DFT results

Calculations on tetragonal ordered ZrGe0.5Si0.5O4 in I-4 (-1.2% uniaxial strain along [110]) with PW91 yield a volume of 10.4 Å³ per atom.
With SevenNet-l3i5 (machine-learned potential), we obtain for hexagonal ordered ScGa0.5Al0.5O3 in P-6m2 (-1.5% uniaxial strain along [1-100]) a volume of 10.9 Å³ per atom.
With rev-vdW-DF2, we obtain for SnReS2Se2 in P2/m a volume of 21.5 Å³ per atom.
With PBE+D3(BJ), we obtain for rhombohedral ordered AlP0.5Sb0.5 in R3m a volume of 24.4 Å³ per atom.
With r²SCAN, we obtain for CoPdNi2Si8 in Cm (+1.6% biaxial strain in the (001) plane) a volume of 13.7 Å³ per atom.
Calculations on rhombohedral ordered Si0.5Ge0.5 in R-3m with GGA-PBE yield a volume of 22.1 Å³ per atom.
Calculations on Ti2VCN2 in P-3m1 with SevenNet-0 (machine-learned potential) yield a volume of 9.6 Å³ per atom.
Experimentally, unstrained In6Se7 (P21) has a volume of 25.55 Å³/atom (diffraction). Calculations on monoclinic In6Se7 in P2_1/m (-1% uniaxial strain along [100]) with r²SCAN yield a volume of 26.3 Å³ per atom.
With PET-OMat-S+D3(BJ) (machine-learned potential), we obtain for monoclinic ordered Sc0.8In0.2N in C2/m (+0.8% uniaxial strain along [001]) a volume of 11.6 Å³ per atom.
As measured, unstrained Bi2Te2S (R-3m) has a volume of 32.29 Å³/atom (diffraction). With PBE+D3(BJ), we obtain for Bi2Te2S in R-3m (+2.4% biaxial strain in the (0001) plane) a volume of 31.2 Å³ per atom.
Experiment gives MnSe (P63mc) a volume of 24.70 Å³/atom (diffraction). Calculations on MnSe in R-3m with BLYP yield a volume of 21.1 Å³ per atom.
Calculations on Pb2HfTiO6 in I4mm with CHGNet 0.3.0 (machine-learned potential) yield a volume of 13.8 Å³ per atom.
With GGA-PBEsol, we obtain for Sc2InGaSe6 in P-6m2 a volume of 25.2 Å³ per atom.
Measurements on unstrained CdS (P63mc) find a volume of 25.12 Å³/atom (diffraction). With GGA-PBEsol, we obtain for wurtzite CdS in P63mc (-2.4% biaxial strain in the (11-20) plane) a volume of 24.3 Å³ per atom.
Calculations on trigonal CoAg3Cu2Sn6 in P-3m1 with GGA-PBEsol yield a volume of 19.9 Å³ per atom.
Measurements on unstrained AlN (P63mc) find a volume of 10.43 Å³/atom (diffraction). With MEAM (force field), we obtain for aluminum nitride (AlN) (+1% biaxial strain in the (10-10) plane) a volume of 10.5 Å³ per atom.
In experiments on unstrained MnO (Fm-3m), the volume is 10.96 Å³/atom (diffraction). With GGA-PBEsol, we obtain for rhombohedral manganese monoxide (MnO) in R-3m (-1% biaxial strain in the (0001) plane) a volume of 10.3 Å³ per atom.
As measured, SrSnO3 (Pnma) has a volume of 13.13 Å³/atom (diffraction). With rigid-ion Morse (force field), we obtain for cubic strontium stannate a volume of 13.5 Å³ per atom.
Experimentally, unstrained VPt2 (Immm) has a volume of 14.39 Å³/atom (diffraction). With r²SCAN, we obtain for MoPt2-type VPt2 in Immm (-1.2% biaxial strain in the (100) plane) a volume of 14.2 Å³ per atom.
Calculations on orthorhombic BaCd2S3 in Cmmm with RPBE yield a volume of 30.3 Å³ per atom.
In experiments on unstrained CdSe (P63mc), the volume is 28.05 Å³/atom (diffraction). Calculations on wurtzite cadmium selenide (-0.75% biaxial strain in the (0001) plane) with GGA-PBEsol yield a volume of 27.8 Å³ per atom.
Calculations on orthorhombic HgPbO3 in Cmcm with GGA-PBEsol yield a volume of 14.2 Å³ per atom.
With LDA, we obtain for Ti2NbN3 in I4/mmm a volume of 9.6 Å³ per atom.
With MACE-MPA-0 (machine-learned potential), we obtain for tetragonal ordered Zr0.75Ti0.25O2 in I-42m (+1.5% biaxial strain in the (001) plane) a volume of 11.8 Å³ per atom.